Calculated properties

According to r2SCAN meta-GGA, a (1 0 0) slab of AlGaTeO₆ (P4₂nm) (terminated by 3 O, with GaAlTe beneath, from the bulk band edges) has an ionisation energy of 8.69 eV.
At the r2SCAN meta-GGA level, a (1 0 0) slab of Zr₃Ba₄O₁₀ (I4/mmm) (Zr3Ba4O10-terminated, with Zr3Ba4O10 beneath) shows an energy of occupied surface states above the valence band maximum of 0.70 eV and a directionally averaged tensile surface stress of 1.6 N/m.
At the r2SCAN meta-GGA level, the (100) surface of GaAlP2 (P-4m2) (ending in GaP over AlP, from the bulk band edges) shows an ionisation energy of 5.80 eV.
At the r2SCAN+rVV10 level, AsSeBr (P2₁/m) shows an electron affinity of the monolayer of 4.62 eV, a monolayer thickness between outermost atomic centers of 3.66 Å, a basal spacing of the crystal of 6.36 Å and a shortest interatomic distance between layers of 3.71 Å.
At the r2SCAN+rVV10 level, a (0 0 1) slab of Pt₂CuF₁₂ (P1̄) (F-terminated, with F, F and Pt beneath) (remark: The work function lies outside the usual range, so it may be wrong) shows a surface energy of 0.17 J m⁻².
At the HSE06 hybrid DFT level, a (1 1 0) slab of SbS₂ (C2/m) (Sb-terminated, with SbS beneath, from the bulk band edges) shows an ionisation energy of 5.18 eV.
At the r2SCAN meta-GGA level, a neutral Zn-site vacancy (V_Zn) in alpha2-ZnAu₃ (Zn-rich) shows an unrelaxed defect formation energy of 0.89 eV.
According to r2SCAN meta-GGA, a (1 0 0) slab of ZrLa₂S₅ (Pnma) (S-terminated, with S and 2 La beneath) has an outward relaxation of surface S atoms relative to the slab center of 0.06 Å.
According to r2SCAN meta-GGA, a N-site vacancy neighboring an O dopant on a N site (V_N–O_N) in gallium(III) nitride (GaN) has a trap level E_t − E_v (2+/4+) of -0.55 eV, a trap level E_t − E_v (+/2+) of 1.82 eV and a trap level E_t − E_v (0/+) of 1.97 eV.
According to r2SCAN+rVV10 with HSE06 band edges, a Li-site vacancy (V_Li) in HgLiCsTe₂ (I4̄m2) (remark: further charges may be stable) has a trap level E_t − E_v (−/0) of 0.20 eV and a trap depth E_c − E_t (−/0) of 1.30 eV.
According to r2SCAN meta-GGA, a dilute P dopant in Cu₄Hf₃Si₂ (P6̄2m) (remark: it replaces Si) has a solution energy E_sol at solute saturation of 0.17 eV and a volume change of -2.0 Å³ per solute atom.
At the r2SCAN meta-GGA level, PdCaF₆ (R3̄) shows a volume of 14.2 Å³/atom. When it is measured, the volume is 14.18 Å³/atom (diffraction).
According to r2SCAN meta-GGA, a (0 0 1) slab of Cr₂FeSe₄ (C2/m) (Se-terminated, with Cr beneath) has an energy of occupied surface states above the valence band maximum of 0.13 eV and a directionally averaged tensile surface stress of 1.0 N/m.
At the r2SCAN meta-GGA level, a neutral Fe vacancy in Y2FeIr4Ge3 (P-4m2) (Fe-rich) shows an unrelaxed defect formation energy of 1.21 eV and a total magnetic moment change ΔM of 4 μB.
At the r2SCAN with HSE06 band edges level, a Sn dopant on an As site (Sn_As) in Cd₂SiAs₄ (Pnma) (site 4c at 0.11 0.25 0.43) shows a trap level E_t − E_v (−/0) of 0.02 eV and a trap depth E_c − E_t (−/0) of 0.75 eV.
At the r2SCAN meta-GGA level, the (100) surface of BaGd2O4 (Pnma) (ending in half a plane of Ba over O) shows a local moment on the gadolinium atoms nearest the surface of 6.82 μB.